ilmenite zinc metastannate(11-20) surface, 5.3 Å film by HSE06 -> theoretical electronic band gap 3.13 eV [measured: bulk ZnSnO3 (R-3): band gap = 3.7 eV (powder, optical absorption)]
BaPtZn(11-20) surface (P6₃/mmc, #194), 4.4 Å film by HSE06 -> theoretical electronic band gap 0.00 eV
ZrO2, (110) film, about 7 Å thick, with Hf for the outermost Zr by HSE06@PBE -> theoretical electronic band gap 5.25 eV
ordered In₀.₅Ga₁.₅Te₅ (Cm, #8) by rev-vdW-DF2 -> theoretical electronic band gap 0.65 eV
Rh₂In₉(001) surface (P2₁/c, #14), 9.7 Å film by HSE06 -> theoretical electronic band gap 0.00 eV
LaAlGeO₅ (C2/c, #15) by HSE06 -> theoretical electronic band gap 5.55 eV
ordered BiOCl₀.₅Br₀.₅ (P4mm, #99), 2D sheet, 2 layers by HSE06@PBE -> theoretical electronic band gap 3.33 eV
Zr₂NbAu (P4/mmm, #123) by HSE03 -> theoretical electronic band gap 0.00 eV
RbGaF₃ (P-1, #2) by LAK -> theoretical electronic band gap 5.22 eV
Mg6SSe5 (P31m) by HSE06 -> theoretical electronic band gap 3.78 eV
body-centered cubic sodium(111) surface, 14.5 Å film by HSE06 -> theoretical electronic band gap 0.00 eV [measured: bulk Na (bcc, Im-3m): band gap = 0 eV (a metal, no gap)]
ordered YPt₂In₀.₅Al₀.₅(10-10) surface (P-3m1, #164), 7.7 Å film by HSE06 -> theoretical electronic band gap 0.00 eV
PuOs₂Si₂ (I4/mmm, #139) by HSE06 -> theoretical electronic band gap 0.00 eV
YPd₅Al₂(100) surface (I4/mmm, #139), 8.2 Å film by HSE06 -> theoretical electronic band gap 0.00 eV
Au₃Ag₄(001) surface (C2/m, #12), 12.5 Å film by r²SCAN+rVV10 -> theoretical electronic band gap 0.00 eV
SiSn (P-3m1), (10-10) surface, 14.7 Å film, hydrogen-capped by HSE06 -> theoretical electronic band gap 1.22 eV